Compound  Space group  Case  Method  Remark  Result  expt.
SnNiCu2  Cmcm, #63  -  MACE-MPA-0 (machine-learned potential)  -  lowest optical-branch frequency at the BZ center (negative for an imaginary mode) 71.63 1/cm  -
6R-TaS2  R3m  sheet, 3 layers  optB88-vdW  -  workfunction 5.35 eV  TaS2 (P63/mmc): work function 5.6 eV
SiP  -  sheet  PBE+D3(BJ)  -  CBM depth below vacuum 4.10 eV  -
(11-20)-oriented Cd2AsCl surface  P3m1, #156  thickness t = 4.4 Å  GGA-PBEsol  -  VBM depth below vacuum 5.59 eV  -
chalcopyrite CuGaSe2  I-42d  (110) surface, 13.8 Å film  r²SCAN  doubtful: it includes the strain energy of another functional's geometry  surface energy γ 0.43 J/m²  -
AgCuIn4  I422  neutral Ag vacancy, 24-atom cell  r2SCAN+SOC  -  near-Fermi-level density of states (DOS, window half-width ≈ 0.4 eV) 0.383 states/eV per atom  -
Mg3ZnO4  Pm-3m  neutral Zn vacancy, 32-atom cell  RPBE  doubtful  cell spin magnetic moment 1.941 μB  -
TiZnTe4  P2/m  (100) surface, 17.7 Å film  LDA  -  workfunction 5.25 eV  -
(100)-oriented ZrO2 surface  P4_2/nmc, #137  thickness t = 9.1 Å  GGA-PBE  -  surface energy γ 1.32 J/m²  ZrO2 (tetragonal, P42/nmc): mean surface energy 0.9 J/m² (powder, nanostructure, surface enthalpy, nanocrystalline, area from XRD crystallite size, oxide melt solution calorimetry)
ZnMgGe2O6  R3, #146  -  rigid-ion Morse (force field)  -  elastic stiffness coefficient c44 59.97 GPa; Hill-averaged Poisson ratio 0.295; polycrystalline P-wave velocity 7.432 km/s; S-wave velocity of the polycrystalline material 4.004 km/s; θD from elastic constants 621.4 K  -
ZnMgSSe  I2_12_12_1, #24  -  GW (G₀W₀@PBE)  -  theoretical energy band gap 3.49 eV  -
ScAlN2  C2/m  -  GGA-PBEsol  -  minimum atomic pair distance r_min 2.056 Å  -
Ge3SiO8  P2/m, #10  -  MACE-MPA-0 (machine-learned potential)  -  formation enthalpy -2.02 eV/atom  -
L12 Fe3Pt  Pm-3m  (111) surface, 4.2 Å film  GGA-PBE  -  near-Fermi-level density of states (DOS, window half-width ≈ 0.2 eV) 1.148 states/eV per atom; largest atomic spin magnetic moment 2.983 μB  -
HfTiZr2O8  C222  -  GGA-PBEsol  doubtful: the cell and its end members may not have kept one structure  ΔE_mix vs. I-4m2 HfZrO4 and I-4m2 TiZrO4 3.390 meV atom⁻¹  -
Sn3HfS8  Cm, #8  V_{S}^0 defect (site 8 of 8), supercell size: 24 atoms  r2SCAN+D3(BJ)  -  average outward relaxation of the first-neighbor shell around the defect 0.026 Å; maximum atomic displacement in the host lattice 0.593 Å  -